Calculated properties

## ScYO3 in Pmn21
r²SCANh results
theoretical bandgap energy: 3.5 eV
measured: ScYO3 (phase not stated): band gap = 5.8 eV (film, co-sputtered on Ge)

## AgPdV2 in P4/mmm
r²SCAN results
single-crystal elastic constant C13: 131.8 GPa
single-crystal elastic constant C33: 274.7 GPa
single-crystal elastic constant C44: 105.6 GPa
Poisson's ratio from the Hill-averaged bulk and shear moduli: 0.319

## NiRuPt2Si4 in Pm
MACE-MPA-0 (machine-learned potential) results
formation energy: -0.6 eV per atom

## Au8Fe3 in C2/m, cell parameters taken from Fe3Pd8
LDA results
electronic density of states near the Fermi level (within about 0.4 eV): 0.882 states/eV per atom
spin polarization near the Fermi level: -67.21 %
largest single-site spin moment (m_max): 2.760 μB

## Ru2Ni4CoGe4 in P3m1
PET-OMat-S (machine-learned potential) results
formation energy: -0.1 eV per atom

## Cu2Pd4YSi in R-3m
r²SCAN results
a: 4.377 Å
unit-cell edge length c: 22.01 Å
mass density: 9.133 g/cm³
⟨dNN⟩: 2.524 Å
minimum distance from Si to its nearest neighbors: 2.322 Å
longest Si–neighbour distance in the first coordination sphere: 2.627 Å

## CrGaF6 in R-3, on the lattice of CrAlF6
GGA-PBEsol results
largest single-site spin moment (m_max): 2.793 μB
E_MCA (positive: easy axis, negative: easy plane): 0.001 meV atom⁻¹
magneto-crystalline anisotropy energy (MAE) per volume (positive values favour an easy axis): 0.021 MJ/m³
atomic orbital magnetic moment (most magnetic element): -0.040 μB

## MoZn2O5 in C2
CHGNet 0.3.0 (machine-learned potential) results
lowest zone-centre optic mode frequency (negative when imaginary): -48.47 1/cm

## Sr4SeTe3 in Cmmm, uniaxially strained by +2.4% along [100], zero transverse strain
PET-MAD-S 1.6 (machine-learned potential) results
strain energy: 4.117 meV atom⁻¹
uniaxial stress (+ tensile, − compressive): 1.506 GPa

## Ir3Fe in P63/mmc, cell parameters taken from MoIr3
r²SCAN results
remark: doubtful
electronic density of states near the Fermi level (within about 0.2 eV): 1.016 states/eV per atom

## In2Pd4Mg3 in P-3m1
r²SCAN results
formation energy: -0.6 eV per atom

## HgNiF6 in R-3
SevenNet-l3i5+D3(BJ) (machine-learned potential) results
lowest zone-centre optic mode frequency (negative when imaginary): 111.5 1/cm

## Hf2Ge in I4/mcm, uniaxially strained by +3% along [110], zero transverse strain
HSE results
electronic density of states near the Fermi level (within about 0.2 eV): 0.333 states/eV per atom
uniaxial stress (+ tensile, − compressive): 7.097 GPa

## ZnPbSe2 in P4/mmm
PET-OMat-S (machine-learned potential) results
V/N: 25 Å³/atom

## CrTi4N4 in I4/m
GGA-PBEsol results
formation energy: -1.6 eV per atom

## Ru2CuPt2Co2 in Pm
SevenNet-l3i5 (machine-learned potential) results
remark: without LO-TO splitting
highest Γ-point phonon frequency: 310 1/cm

## LiGeBiS3 in P3m1
MACE-MPA-0 (machine-learned potential) results
bulk modulus K: 48 GPa

## Cu5NiCo4 in Cm, under biaxial strain of +2.4% in the (100) plane
GGA-PBEsol results
a: 8.966 Å
lattice constant b: 2.509 Å
unit-cell edge length c: 9.929 Å
mass density: 9.106 g/cm³
⟨dNN⟩: 2.413 Å
minimum distance from Ni to its nearest neighbors: 2.421 Å

## C10H10Cl2CdN6O2 in P-1, at 1 GPa
rVV10 results
theoretical bandgap energy: 2.4 eV

## Ag2CuAl in P4/mmm, on the lattice of Ni2CuAl
GGA-PBEsol results
Debye temperature ΘD from the average sound velocity: 450.2 K

## Co2Ta in Fd-3m, under biaxial strain of +1.5% in the (001) plane
EAM (force field) results
V/N: 13 Å³/atom
measured: unstrained Co2Ta (Fd-3m): volume = 12.59 Å³/atom (diffraction)

## CdGeBr4 in C2/m
rev-vdW-DF2 results
formation energy: -0.9 eV per atom

## LaSr2O3F in P4/nmm
optPBE-vdW results
theoretical bandgap energy: 1.9 eV

## Ni2Pt2Co3Fe3 in P4mm
MACE-MPA-0 (machine-learned potential) results
remark: without LO-TO splitting
highest Γ-point phonon frequency: 248 1/cm